gamma-Ca3(PO4)2: theory against experiment

Volume: calculated: revTPSS 11.52 Å³/atom; r2SCAN 11.39 Å³/atom; PBEsol 11.31 Å³/atom; HSEsol 11.12 Å³/atom; MACE-MPA-0 (machine-learned potential) 11.88 Å³/atom; PBE 11.77 Å³/atom; r2SCAN+rVV10 11.25 Å³/atom; SevenNet-l3i5 (machine-learned potential) 11.79 Å³/atom; LDA 10.8 Å³/atom; PBEsol+D3(BJ) 10.99 Å³/atom; PBE+D3(BJ) 11.44 Å³/atom; MACE-MPA-0+D3(BJ) (machine-learned potential) 11.54 Å³/atom; AFQMC on the volume (with the RPA's size correction) 11.39 Å³/atom; HSE06 11.48 Å³/atom | measured: 11.42 Å³/atom (diffraction)
Lattice constant c: calculated: PBEsol 18.58 Å; r2SCAN 18.67 Å | measured: 18.727 Å (γ (tuite), polycrystal, natural mineral from meteorite, synchrotron X-ray diffraction); 18.674 Å; 18.692 Å (300 K, synchrotron powder X-ray diffraction); 18.705 Å (γ (tuite structure), synthetic, made at 14 GPa, powder X-ray diffraction)
Bulk modulus: calculated: r2SCAN 113 GPa; r2SCAN+rVV10 119 GPa; AFQMC on the volume (with the RPA's size correction) 114 GPa | measured: 100.2 GPa (powder, 300 K, synchrotron XRD in diamond-anvil cell to 40 GPa)
Lattice constant a: calculated: r2SCAN 5.245 Å; PBEsol 5.236 Å | measured: 5.251 Å (300 K, synchrotron powder X-ray diffraction); 5.258 Å (γ (tuite), polycrystal, natural mineral from meteorite, synchrotron X-ray diffraction)
Density: calculated: r2SCAN 3.48 g/cm³; r2SCANh 3.5 g/cm³; PBEsol 3.502 g/cm³; r2SCAN+rVV10 3.52 g/cm³; HSE06 3.45 g/cm³; HSEsol 3.56 g/cm³ | measured: 3.462 g/cm³ (γ (tuite structure), synthetic, directly measured density); 3.452 g/cm³ (γ (tuite structure), synthetic, X-ray density, powder X-ray diffraction); 3.47 g/cm³ (tuite); 3.447 g/cm³ (γ (tuite), polycrystal, natural mineral, X-ray density for ideal composition, synchrotron X-ray diffraction)
Highest zone-center phonon (calculated without LO-TO splitting): calculated: r2SCAN 1096 cm⁻¹ | measured: 1095 cm⁻¹ (powder, Raman)